Simulation summary

The (110) surface of Y5Au4Al in P4/mmm (10.1 Å film) was studied in LDA, where its work function equals 3.03 eV. The (112̄0) surface of Zr₄C₂TeSe in P6̄m2, no. 187 (d_slab = 6.9 Å) was studied in PBEsol, where its work function equals 3.73 eV. Within LDA, a sheet of CoPtSe4 in P2/m (2 layers) is found to have a work function of 5.65 eV. Within PBEsol, the (1 0 0) surface of La-Sc-Ga compound LaSc₂Ga₂ in I4/mmm, no. 139 (d_slab = 4.4 Å) is found to have a work function of 2.98 eV. Within r2SCAN+rVV10, the (1 1 0) surface of Ti-Ni-Ga compound Ti₅NiGa₄ in P4/mmm, no. 123 (d_slab = 7.8 Å) is found to have a work function of 4.15 eV. Experimentally, PdSe2 (puckered pentagonal layered, Pbca) has a work function of 4.88 eV (film, 20 layers, Kelvin probe force microscopy). The (112̄0) surface of 1T-palladium diselenide (d_slab = 7.5 Å) was studied in LDA, where its work function equals 5.02 eV. Within r2SCAN, the (101̄0) surface of Sr-Ag-In compound SrAgIn in P6̄2m, no. 189 (d_slab = 6.7 Å) is found to have a work function of 2.53 eV. The (0 0 1) surface of W-Mo compound W₂Mo₁₃ in P1̄, no. 2 (d_slab = 12.8 Å) was studied in r2SCAN (remark: doubtful: a label or description may not fit the structure that was computed), where its work function equals 3.82 eV. A (010) film of YPt2In (about 9 Å thick (on the ordered crystal's own axes), with Al for the outermost In) was studied in PBEsol, where its work function equals 3.83 eV. Within r2SCAN, a (001)-cut slab of iridium nickel germanide Ir₂NiGe₄ (about 11 Å thick, orientation given in the ordered crystal's axes, with ruthenium in place of the outermost iridium) is found to have a work function of 4.41 eV. The (100) surface of Nb3Ni5Sb5 in C2 (9.2 Å film) was studied in LDA (remark: doubtful: the k-mesh, or the interpolation on it, may be too coarse), where its work function equals 4.46 eV. Within MGGAC, I substituting for S (site 2 of 3) in a sheet of MoVS3Se (16.7% I) (remark: doubtful) is found to have a work function of 6.20 eV.